First-principles data

Compound & Symmetry & Case & Method & Result & experiment \\
\hline
Ni3S4 & Fd-3m & - & G0W0 from r2SCAN & electron IMFP at 5 eV (G0W0) 2.1 nm; hot-hole lifetime at 2 eV (G0W0) 4.9 fs; inelastic mean free path (IMFP) of 2 eV holes from G₀W₀ 0.5 nm & - \\
Bi4O7 & P-1 & - & DFT-r2SCAN & V/N 15.6 Å^3/atom & volume = 15.47 Å³/atom (diffraction) \\
Co4ZnSi3 & R3 & - & G0W0 from r2SCAN & G0W0 quasiparticle lifetime of electrons 2 eV above the Fermi level 6.6 fs; electron IMFP at 2 eV (G0W0) 2.2 nm; electron IMFP at 5 eV (G0W0) 1.9 nm; hot-hole lifetime at 2 eV (G0W0) 3.7 fs; inelastic mean free path (IMFP) of 2 eV holes from G₀W₀ 0.4 nm & - \\
ZrNiSb & Pnma & - & DFT-r2SCAN & net magnetization 0.00 μ_B/atom & - \\
Hf2ReMn3 & P6_3/mmc & - & r2SCAN+DMFT at 600 K with a fixed double counting & relative resistivity variation (assumed scattering rate 1/τ → 0.1/τ) 41 %; DMFT power factor in the paramagnetic state at 600 K 0.0 μW/(cm K²); paramagnetic DMFT electronic thermal conductivity at 600 K 15.7 W/m·K & - \\
Ca4ZnSe5(11-20) slab & R3m & - & r2SCAN+rVV10 & ionization energy 4.92 eV & - \\
CaHgCd2Se4 & I-42m & temperature: 300, mass of: Ca, mass: 24.3 & Boltzmann equation in r2SCAN+rVV10, with Ca's mass set to 24.3 & share of κ_lat due to interband phonon tunnelling at room temperature (r2SCAN, Boltzmann equation, mass substitution on one element) 18.96 %; four-phonon scattering fraction for heat-carrying modes at room temperature from the Boltzmann transport equation with r2SCAN and an altered atomic mass for one element 36.4 %; mean free path Λ50 at which the normalized cumulative κ_lat reaches 0.5 (r²SCAN BTE, one element's mass modified, T = 300 K) 5.0 nm; BTE-calculated LTC along the a axis at room temperature using r2SCAN with one element assigned a different mass 0.65 W/m·K; b-axis lattice thermal conductivity at room temperature (BTE, r2SCAN) with the atomic mass of one element changed 0.65 W/m·K; κL along c at room temperature (r2SCAN BTE, mass of one atomic species changed) 0.54 W/m·K & - \\
Mg2Ge3O8 & C2/m & - & Boltzmann equation in r2SCAN & wave-like tunneling fraction of the lattice thermal conductivity at room temperature from the Boltzmann transport equation with r2SCAN 3.00 %; max-to-min anisotropy ratio of the phonon thermal conductivity at room temperature from r²SCAN BTE calculations 1.73; κ_lat along the lowest-conductivity axis (T = 300 K, BTE, r²SCAN) 14.25 W/m·K; average frequency-normalised phonon linewidth at room temperature (Boltzmann transport, r2SCAN) 1.40 %; r²SCAN-calculated mean κph at room temperature 19.14 W/m·K & - \\